First-principles data

compound & symmetry & case & functional & remark & result & experimental value \\
\hline
CuSnO2 & P4mm & Ga substituting for Cu, 25% Ga & rev-vdW-DF2 & - & density of states within about 0.4 eV of the Fermi level 0.182 states/eV per atom & - \\
vanadium diselenide & - & point defect Nb_V in a sheet, under +1.5% of biaxial strain in its plane, 25% Nb & RPBE & not the ground state & density of states within about 0.4 eV of the Fermi level 0.550 states/eV per atom; spin polarisation near the Fermi level 7.55 % & - \\
LaRhSi3 & I4mm & neutral Si interstitial, 25-atom cell & DFT-r2SCAN & - & density of states within about 0.4 eV of the Fermi level 0.331 states/eV per atom & - \\
NbWS2Se2 & P-6m2 & neutral point defect Li_i, 24-atom cell & GFN1-xTB (tight binding) & - & density of states within about 0.4 eV of the Fermi level 0.426 states/eV per atom & - \\
ZnCuCo4S8 & F-43m & - & DFT-PBE & - & density of states within about 0.4 eV of the Fermi level 0.360 states/eV per atom; energy of mixing from CuCo2S4 and ZnCo2S4 in the I41/amd structure 7.747 meV/atom & - \\
TaAs & P-6m2 & neutral As vacancy, 36-atom cell & DFT-PBEsol & - & density of states within about 0.4 eV of the Fermi level 0.271 states/eV per atom & - \\
niobium monohydride & I4/mmm & point defect Ta_Nb, 1 in 16 & optB88-vdW & doubtful: the cells may differ in a second way, such as a distortion that only some of them made, so their differences needn't come from the stated change & density of states within about 0.4 eV of the Fermi level 0.481 states/eV per atom & - \\
monoclinic sodium nickelate & - & - & DFT-PBEsol & - & density of states within about 0.4 eV of the Fermi level 0.300 states/eV per atom; spin polarisation near the Fermi level 67.65 %; largest spin moment on one atom 0.696 μB & ordered moment 1 μB (monoclinic Jahn-Teller distorted layered structure, powder, for Ni, neutron diffraction) \\
PdNi & P-6m2 & neutral point defect V_Pd, 36-atom cell & DFT-PBEsol & - & density of states within about 0.4 eV of the Fermi level 1.603 states/eV per atom; spin polarisation near the Fermi level -63.91 %; net spin moment of the cell 18.79 μB; largest spin moment on one atom 0.820 μB & - \\
Ge3C2S2 & P3 & point defect Sb_S (3-fold site), 1 in 8 & DFT (LDA) & - & density of states within about 0.4 eV of the Fermi level 0.154 states/eV per atom & - \\
InCu3O2 & R-3m & neutral point defect V_O, 24-atom cell & DFT-r2SCAN & doubtful: the average over energy may be far from the value at the Fermi level itself, and can even change the other way & density of states within about 0.4 eV of the Fermi level 0.094 states/eV per atom & - \\
Hf3ZrTi2N6 & P2/m & - & revPBE & - & density of states within about 0.4 eV of the Fermi level 0.368 states/eV per atom & - \\
Hf2TiN3 & P-3m1 & neutral point defect V_Hf, 24-atom cell & DFT-PBEsol & - & density of states within about 0.4 eV of the Fermi level 0.304 states/eV per atom & - \\
Ga3NPAs & P3m1 & Sn substituting for As, 1 in 4 & vdW-DF-cx & - & density of states within about 0.4 eV of the Fermi level 0.135 states/eV per atom & - \\
CaCu5-type lanthanum pentanickel & P6/mmm & point defect K_La, 25% K & DFT-PBE & - & density of states within about 0.4 eV of the Fermi level 1.190 states/eV per atom; spin polarisation near the Fermi level -27.51 %; net spin moment of the cell 5.024 μB; largest spin moment on one atom 0.328 μB & - \\
Mg3Bi & Pm-3m & point defect Cd_Bi, 25% Cd & DFT-PBEsol & - & density of states within about 0.4 eV of the Fermi level 0.414 states/eV per atom & - \\
PtNi2Al3 & Cmmm & - & DFT (LDA) & - & density of states within about 0.4 eV of the Fermi level 0.386 states/eV per atom & - \\
TaMoS3Se & P3m1 & neutral point defect Mo_Se, 24-atom cell & rev-vdW-DF2 & - & density of states within about 0.4 eV of the Fermi level 0.456 states/eV per atom & - \\
Pt3TeSe5 & P3m1 & point defect P_Se (site 2 of 5), 1 in 20 & r2SCAN+rVV10 & - & density of states within about 0.4 eV of the Fermi level 0.253 states/eV per atom & - \\
SrAl4 & I4/mmm & point defect Ca_Sr, 1 in 5 & DFT-PBE & - & density of states within about 0.4 eV of the Fermi level 0.297 states/eV per atom & - \\
η-AuSn4 & Ccce & - & DFT-PBE & - & density of states within about 0.4 eV of the Fermi level 0.428 states/eV per atom & - \\
Hf5TiMo2N4 & C2 & - & rSCAN & - & density of states within about 0.4 eV of the Fermi level 0.537 states/eV per atom & - \\
SnGe4 & Imm2 & point defect As_Ge (site 5 of 5), 6.25% As & PBE+D3(BJ) & - & density of states within about 0.4 eV of the Fermi level 0.149 states/eV per atom & - \\
SnGe7 & R3m & - & DFT-PBE & - & density of states within about 0.4 eV of the Fermi level 0.068 states/eV per atom & - \\